Simulation summary

- iron disilicide (FeSi2) (space group P42/mnm): GW (G₀W₀@HSE06) theoretical smallest direct gap 1.527 eV [observed: FeSi2 (beta, Cmce): smallest direct gap = 0.85 eV (optical)]
- K3NbO4 (potassium niobium oxide) (space group Imm2), lattice parameters set to Tl3NbO4 values: r²SCAN0 theoretical smallest direct gap 5.319 eV
- Na2 Sb1 Te4 Y1 (space group P2/m): evGW0@r²SCAN theoretical smallest direct gap 1.927 eV
- MgTe (space group P42/mnm), at 0.5 GPa: sX-LDA theoretical smallest direct gap 2.708 eV [observed: MgTe (F-43m) at ambient pressure: band gap = 3.5 eV (quoted in the Experimental column of Table 1)]